compound	space group	case	functional	remark	result	expt.
Ca$_2$TiMnO$_6$	P4/mmm	-	MACE-MPA-0 (machine-learned potential)	not the ground state	bulk modulus 168 GPa	-
ZrSn3Te8	R-3m	-	PET-OMAD-S (machine-learned potential)	-	shear modulus (Hill average) 11.34 GPa; Young's modulus (Hill average) 30.03 GPa; elastic constant C11 47.51 GPa; elastic constant C12 22.12 GPa; elastic constant C13 20.43 GPa; elastic constant C33 36.62 GPa	-
MgGeN2	Ima2	-	optB88-vdW	doubtful: it includes the strain energy of another functional's geometry	formation energy -0.30 eV per atom	-
Li$_2$TaNbO$_6$	R$\bar{3}$	-	PBE+U	-	hole mass (harmonic mean over directions) 1.729 m_e	-
diyttrium triselenide	R$\bar{3}$m	-	PBE+D3(BJ)	-	shear modulus (Hill average) 17.89 GPa; Young's modulus (Hill average) 45.50 GPa; elastic constant C11 84.66 GPa; elastic constant C12 23.03 GPa; elastic constant C13 14.92 GPa	-
LiInSn	P6$_3$/mmc	-	PET-OMAD-S (machine-learned potential)	-	volume 23.0 Å³ per atom	LiInSn (F-43m): volume 24.80 Å³/atom (diffraction)
Ge$_3$Si$_3$N$_8$	Pm	+3% [100]/[010] shear strain	DFT-PBEsol	-	mean distance to the nearest neighbour 1.763 Å; shortest distance from N to its first shell of neighbours 1.731 Å; longest distance from N to its first shell of neighbours 1.869 Å	-
BaAg$_2$O$_2$	I4$_1$/amd	(110) biaxial strain, ε = -0.5%	DFT-PBEsol	-	volume 18.2 Å³ per atom	-
Ag$_6$AsPS$_6$	R3	+1.2% uniaxial deformation along [0001]	DFT-r2SCAN	-	volume 21.5 Å³ per atom	-
TaTi3S8	P-3m1	-	PBE+D3(BJ)	-	formation energy -1.37 eV per atom	-
AuPd$_4$In$_3$	P$\bar{6}$m2	-	DFT-PBEsol	doubtful	density of states within about 0.2 eV of the Fermi level 0.626 states/eV per atom	-
boehmite (HAlO$_2$)	Cmc2$_1$	(010) biaxial strain, ε = +0.8%	HSE06@PBE	-	calculated band gap 7.18 eV	-
3R-MoSSe	-	ε$_{biax}$ = -3% in the (0001) plane, all other strains zero	DFT (LDA)	-	calculated band gap 0.61 eV	MoSSe (P3m1): optical gap 1.78 eV (film, 1 layer, 0 K, photoluminescence of the neutral exciton)
Co$_8$GeSi$_7$	Cm	-	MACE-MPA-0 (machine-learned potential)	-	formation energy -0.49 eV per atom	-
CdHgSe2	P-4m2	-0.5% biaxial strain in the (001) plane	WC	-	lowest optical phonon at the zone centre (negative if imaginary) 25.23 cm⁻¹	-
InGaNAs	R3m	+2% biaxial strain in the (11-20) plane, other dimensions held	DFT (LDA)	-	mean distance to the nearest neighbour 2.245 Å; shortest distance from As to its first shell of neighbours 2.542 Å; longest distance from As to its first shell of neighbours 2.554 Å	-